Simulation summary

half-Heusler CoSbTi, under biaxial strain of +2.4% in the (001) plane
functional: PBEsol
volume: 17 Å³ per atom

zinc blende TeZn, +2.4% uniaxial strain parallel to [001]
functional: revTPSS
volume: 28 Å³ per atom
lab value: unstrained TeZn (F-43m): volume = 28.22 Å³/atom (diffraction)

AlAsGa<sub>2</sub>Te<sub>3</sub> [Cm]
functional: LDA
volume: 28 Å³ per atom

BeHg<sub>2</sub>Te<sub>4</sub>Zn [Pmm2]
functional: HSE06
volume: 30 Å³ per atom

CuPb<sub>2</sub>S<sub>3</sub> [Immm]
functional: HSE06
volume: 23 Å³ per atom

TaTi [P2<sub>1</sub>/m]
functional: PBEsol
volume: 17 Å³ per atom

Ta<sub>5</sub>Zr [P2/m]
functional: PET-OMat-S (machine-learned potential)
volume: 19 Å³ per atom

AuIn<sub>3</sub>Zr<sub>4</sub> [P4/mmm]
functional: HSE06
volume: 21 Å³ per atom

BGa<sub>2</sub>InP<sub>4</sub> [R3m], under biaxial strain of +0.5% in the (0001) plane
functional: PBEsol
volume: 19 Å³ per atom

Mg<sub>4</sub>O<sub>3</sub>Te<sub>5</sub> [R3]
functional: r2SCAN
volume: 20 Å³ per atom

Ba<sub>3</sub>Na<sub>3</sub>P<sub>2</sub>Sb [P-62m]
functional: PBEsol
volume: 29 Å³ per atom

In<sub>7</sub>N<sub>2</sub>P<sub>5</sub> [R3m]
functional: r2SCAN
volume: 23 Å³ per atom